Q: What does r²SCAN give for Ni2GaGe [P63/mmc]?
A: The ρ is 8.399 g cm⁻³, the mean NN distance is 2.413 Å, the a-axis length is 4.004 Å, the cell parameter along the c axis is 7.397 Å and the mean distance between the germanium site and the 8 closest atoms is 2.581 Å.

Q: What does HSE06+D3 give for trigonal BiSI [P3m1]?
A: The ρ is 6.098 g cm⁻³, the mean NN distance is 2.892 Å, the a-axis length is 4.140 Å, the cell parameter along the c axis is 6.750 Å and the mean distance between the iodine site and the 3 closest atoms is 3.213 Å.
In experiments on BiSI (paraelectric phase I, Pnma), the density is 6.6 g/cm³.

Task: estimate the r²SCAN result for BaCu2AlS4 [I-42m].
Answer: ρ 4.149 g cm⁻³, mean NN distance 2.394 Å, a-axis length 6.394 Å, cell parameter along the c axis 8.215 Å and mean distance between the aluminum site and the 4 closest atoms 2.255 Å

Q: What does r²SCAN give for tetragonal V3TiRh2 [P4mm]?
A: The ρ is 8.151 g cm⁻³, the mean NN distance is 2.573 Å, the a-axis length is 2.994 Å, the cell parameter along the c axis is 9.236 Å and the V-site bond distance averaged over the first neighbor shell is 2.760 Å.

Task: estimate the r²SCAN result for orthorhombic ordered PbGe0.25Sn0.75 [Amm2].
Answer: ρ 7.076 g cm⁻³, mean NN distance 2.822 Å, a-axis length 4.702 Å, b lattice parameter 9.328 Å, cell parameter along the c axis 13.46 Å and mean distance between the lead site and the 4 closest atoms 2.930 Å

Q: What does r²SCAN give for Cs2Y2MgZnSe6 [Amm2]?
A: The ρ is 4.464 g cm⁻³, the mean NN distance is 2.754 Å, the a-axis length is 11.09 Å, the b lattice parameter is 4.205 Å, the cell parameter along the c axis is 16.07 Å and the mean nearest-neighbour (NN) distance of zinc for a coordination number of 4 is 2.501 Å.

Q: What does r²SCAN give for HfCu5Al [P4/mmm]?
A: The ρ is 8.661 g cm⁻³, the mean NN distance is 2.483 Å, the a-axis length is 4.352 Å, the cell parameter along the c axis is 5.297 Å and the Cu-site bond distance averaged over the first neighbor shell is 2.716 Å.

Q: What does r²SCAN give for tetragonal Sn2CuIn [P4/mmm]?
A: The ρ is 7.614 g cm⁻³, the mean NN distance is 3.143 Å, the a-axis length is 4.601 Å, the cell parameter along the c axis is 4.283 Å and the mean distance between the tin site and the 12 closest atoms is 3.180 Å.

Q: What does r²SCAN give for tetragonal AgMg2GaSe4 [I-42m]?
A: The ρ is 4.397 g cm⁻³, the mean NN distance is 2.486 Å, the a-axis length is 6.012 Å, the cell parameter along the c axis is 11.33 Å and the mean distance between the magnesium site and the 4 closest atoms is 2.570 Å.

Q: What does r²SCAN give for trigonal AsNO [P3_2]?
A: The ρ is 4.410 g cm⁻³, the mean NN distance is 1.738 Å, the a-axis length is 4.920 Å, the cell parameter along the c axis is 5.653 Å and the mean distance between the arsenic site and the 4 closest atoms is 1.747 Å.

Q: What does r²SCAN give for monoclinic Li2CaI4 [C2/m]?
A: The ρ is 3.605 g cm⁻³, the mean NN distance is 2.806 Å, the a-axis length is 14.85 Å, the b lattice parameter is 4.608 Å, the cell parameter along the c axis is 7.771 Å and the interaxial angle β in the conventional cell is 103.3 °.

Task: estimate the PBEsol result for tetragonal MoPd3 [I4/mmm].
Answer: ρ 11.88 g cm⁻³, mean NN distance 2.706 Å, a-axis length 3.827 Å, cell parameter along the c axis 7.926 Å and mean distance between the palladium site and the 12 closest atoms 2.738 Å

Q: What does PBEsol give for tetragonal ordered ZnS0.25Se0.5Te0.25 [P-4m2]?
A: The ρ is 5.255 g cm⁻³, the mean NN distance is 2.434 Å, the a-axis length is 4.027 Å, the cell parameter along the c axis is 11.29 Å and the mean distance between the zinc site and the 4 closest atoms is 2.461 Å.

Task: estimate the PBEsol result for YIn2Ga2 [I4/mmm].
Answer: ρ 6.543 g cm⁻³, mean NN distance 2.840 Å, a-axis length 4.761 Å, cell parameter along the c axis 10.26 Å and mean distance between the indium site and the 5 closest atoms 2.677 Å

Q: What does r²SCAN give for tetragonal CrNi3Zn2 [P4/mmm]?
A: The ρ is 8.795 g cm⁻³, the mean NN distance is 2.486 Å, the a-axis length is 2.548 Å, the cell parameter along the c axis is 10.43 Å and the mean distance between the chromium site and the 12 closest atoms is 2.495 Å.

Task: estimate the r2SCAN+rVV10 result for rhombohedral As2S2Te [R3m].
Answer: ρ 4.996 g cm⁻³, mean NN distance 2.646 Å, a-axis length 3.763 Å, cell parameter along the c axis 27.77 Å and mean distance between the arsenic site and the 6 closest atoms 2.675 Å

Task: estimate the PBEsol result for tetragonal Na2HgSnS4 [I-4].
Answer: ρ 3.849 g cm⁻³, mean NN distance 2.512 Å, a-axis length 6.411 Å, cell parameter along the c axis 10.36 Å and mean nearest-neighbour (NN) distance of sulfur for a coordination number of 4 2.618 Å

Q: What does r²SCAN give for cubic NiPd3Zn4As4 [P-43m]?
A: The ρ is 7.757 g cm⁻³, the mean NN distance is 2.455 Å, the a-axis length is 5.858 Å, the mean nearest-neighbour (NN) distance of nickel for a coordination number of 8 is 2.421 Å and the mean nearest-neighbour (NN) distance of palladium for a coordination number of 8 is 2.578 Å.

Task: estimate the r²SCAN result for rhombohedral ordered Mg0.2Hg0.4Zn0.4O [R3m].
Answer: ρ 7.687 g cm⁻³, mean NN distance 2.001 Å, a-axis length 3.314 Å, cell parameter along the c axis 43.34 Å and mean distance between the mercury site and the 4 closest atoms 2.244 Å

Q: What does r²SCAN give for orthorhombic YCoC2 [Amm2]?
A: The ρ is 5.980 g cm⁻³, the mean NN distance is 1.827 Å, the a-axis length is 3.582 Å, the b lattice parameter is 4.473 Å, the cell parameter along the c axis is 5.957 Å and the mean distance between the cobalt site and the 4 closest atoms is 1.943 Å.
Experimentally, it has a = 3.54, b = 4.52, c = 6.03 Å (on the paper's own axes).

Task: estimate the r²SCAN result for MgAg2GeS4 [P-42m].
Answer: ρ 4.090 g cm⁻³, mean NN distance 2.344 Å, a-axis length 5.504 Å, cell parameter along the c axis 5.909 Å and mean distance between the germanium site and the 4 closest atoms 2.239 Å

Task: estimate the r²SCAN result for In2Ga3N3As2 [R3m].
Answer: ρ 6.055 g cm⁻³, mean NN distance 2.126 Å, a-axis length 3.620 Å, cell parameter along the c axis 45.72 Å and mean distance between the nitrogen site and the 4 closest atoms 2.127 Å

Q: What does r²SCAN give for V2MnOs2 [I4mm]?
A: The ρ is 13.75 g cm⁻³, the mean NN distance is 2.497 Å, the mean nearest-neighbour (NN) distance of manganese for a coordination number of 8 is 2.545 Å and the mean nearest-neighbour (NN) distance of osmium for a coordination number of 8 is 2.606 Å.

Task: estimate the r²SCAN result for cubic CrNb [Pm-3m].
Answer: ρ 8.207 g cm⁻³, mean NN distance 2.670 Å, a-axis length 3.083 Å and mean distance between the chromium site and the 8 closest atoms 2.670 Å

Q: What does HSE06 give for Ba2SiS4 [P21/m]?
A: The ρ is 3.723 g cm⁻³, the mean NN distance is 2.412 Å, the a-axis length is 6.710 Å, the b lattice parameter is 6.763 Å, the cell parameter along the c axis is 8.922 Å and the interaxial angle β in the conventional cell is 108.3 °.
In the lab, Ba2SiS4 (orthorhombic, Pnma) shows a density of 3.88 g/cm³ (direct density measurement).

Q: What does PBEsol give for rhombohedral NaScPoTe [R-3m]?
A: The ρ is 5.755 g cm⁻³, the mean NN distance is 3.014 Å, the a-axis length is 4.223 Å, the cell parameter along the c axis is 45.35 Å and the mean distance between the scandium site and the 6 closest atoms is 2.958 Å.

Q: What does r²SCAN give for Na3Au2Br [P4/mmm]?
A: The ρ is 6.701 g cm⁻³, the mean NN distance is 3.037 Å, the a-axis length is 3.557 Å, the cell parameter along the c axis is 10.63 Å and the mean distance between the sodium site and the 8 closest atoms is 3.078 Å.

Q: What does PBEsol give for tetragonal Sr8CoIrAu2 [I4/mmm]?
A: The ρ is 5.675 g cm⁻³, the mean NN distance is 3.130 Å, the a-axis length is 7.311 Å, the cell parameter along the c axis is 14.74 Å, the mean nearest-neighbour (NN) distance of iridium for a coordination number of 8 is 3.108 Å and the mean nearest-neighbour (NN) distance of cobalt for a coordination number of 8 is 3.135 Å.

Task: estimate the r²SCAN result for monoclinic Ba4Tl3InBi4 [Cm].
Answer: ρ 7.226 g cm⁻³, mean NN distance 3.276 Å, a-axis length 24.24 Å, b lattice parameter 4.978 Å, cell parameter along the c axis 8.612 Å and interaxial angle β in the conventional cell 110.8 °

Q: What does r²SCAN give for rhombohedral ScFeO3 [R-3c]?
A: The ρ is 4.615 g cm⁻³, the mean NN distance is 2.000 Å, the a-axis length is 5.338 Å, the cell parameter along the c axis is 13.02 Å and the mean distance between the scandium site and the 12 closest atoms is 2.686 Å.

Q: What does PBEsol give for GdOF [P4/nmm]?
A: The ρ is 8.860 g cm⁻³, the mean NN distance is 2.301 Å, the a-axis length is 3.433 Å, the cell parameter along the c axis is 6.116 Å and the mean distance between the oxygen site and the 13 closest atoms is 2.713 Å.
Experiment gives GdOF (phase not stated) a density of 7.67 g/cm³.

Q: What does r²SCAN give for orthorhombic Nb3VNi8 [Immm]?
A: The ρ is 8.793 g cm⁻³, the mean NN distance is 2.508 Å, the a-axis length is 4.407 Å, the b lattice parameter is 7.760 Å, the cell parameter along the c axis is 8.827 Å and the mean nearest-neighbour (NN) distance of niobium for a coordination number of 10 is 2.574 Å.